DFT results

Compound & Space group & Case & Theory & Remark & Result & expt. \\
\hline
Y2HfInN & P4/mmm & - & SevenNet-0 (machine-learned potential) & - & lowest optical phonon at the zone centre (negative if imaginary) 40.28 cm⁻¹ & - \\
CsRbSb2F8 & C2 & - & DFT-r2SCAN & doubtful & hole mass (harmonic mean over directions) 4.252 m_e & - \\
Ta3As5 & Cmcm & - & optB88-vdW & - & formation energy -0.10 eV per atom & - \\
CrMo3Ru2 & R-3m & biaxially strained by -2.4% in the (11-20) plane & MACE-MPA-0 (machine-learned potential) & - & lowest optical phonon at the zone centre (negative if imaginary) 71.45 cm⁻¹ & - \\
LuPO4 & P4/nbm & - & DFT-HSE06 & - & calculated band gap 6.33 eV & LuPO4 (I41/amd): optical gap = 8.6 eV (host exciton creation energy) \\
PtAu3 & P4/mmm & - & SCAN+rVV10 & - & density of states within about 0.2 eV of the Fermi level 0.385 states/eV per atom; mean Fermi velocity 8.499 10⁵ m/s & - \\
CdO & Fm-3m & -2.4% uniaxial strain along [001], other dimensions held & DFT (LDA) & - & lowest optical phonon at the zone centre (negative if imaginary) 284.8 cm⁻¹ & - \\
Rb3Li2I5 & Immm & - & MACE-MPA-0 (machine-learned potential) & - & lowest optical phonon at the zone centre (negative if imaginary) -102.5 cm⁻¹ & - \\
Ca2HfZrO6 & C2/m & - & HISS+SOC & - & longitudinal speed of sound in a polycrystal 6.538 km/s; transverse speed of sound in a polycrystal 3.546 km/s; elastic Debye temperature 508.3 K & - \\
BaSrPd2Ag & C2 & - & DFT-HSE06 & - & density of states within about 0.4 eV of the Fermi level 0.307 states/eV per atom; highest zone-centre vibration of the computed cell 136.9 cm⁻¹; energy of mixing from Sr2Pd2Ag and Ba2Pd2Ag in the Immm structure 3.354 meV/atom & - \\
In3Al2P4As & Imm2 & - & PET-OMAD-S (machine-learned potential) & - & volume 23.8 Å³ per atom & - \\
Ta3Nb2 & R-3m & - & OFR2 & - & density of states within about 0.2 eV of the Fermi level 1.311 states/eV per atom & - \\
LiZrRuP & F-43m & - & DFT-PBEsol & - & static dielectric constant 34.1 & - \\
KBaAgVSe4 & I-4 & - & DFT-r2SCAN & - & formation energy -1.17 eV per atom & - \\
Ir2Ni & P-3m1 & - & PET-OMat-S (machine-learned potential) & - & volume 13.5 Å³ per atom & - \\
SnHg2ZnTe4 & P3m1 & - & DFT-HSE06 & - & calculated band gap 0.62 eV & - \\
ZrNbRu2 & Fm-3m & - & DFT-HSE06 & - & calculated band gap 0.00 eV & - \\
CdIn2SnO6 & R-3 & - & DFT (LDA) & - & formation energy -1.74 eV per atom & - \\
BS & Fmm2 & - & rVV10 & - & volume 14.0 Å³ per atom & - \\
Hf3Si2 & P4/mbm & (001) in-plane biaxial strain of +1%, no out-of-plane cell relaxation & PET-OMat-S (machine-learned potential) & - & lowest optical phonon at the zone centre (negative if imaginary) 96.79 cm⁻¹ & - \\
YGeBi & Cmcm & - & r²SCAN-L & - & density of states within about 0.2 eV of the Fermi level 0.350 states/eV per atom & - \\
K4ZnSb2 & R-3m & biaxially strained by +1% in the (10-10) plane & PET-OMAD-S+D3(BJ) (machine-learned potential) & - & lowest optical phonon at the zone centre (negative if imaginary) 23.36 cm⁻¹ & - \\
Ir4N & Pm-3m & fixed Co4N cell & r²SCAN+SOC & - & density of states within about 0.2 eV of the Fermi level 0.819 states/eV per atom & - \\
Cs2LiGaCl6 & P-3m1 & - & DFT-PBEsol & without LO-TO splitting & highest zone-center phonon 359 cm⁻¹ & - \\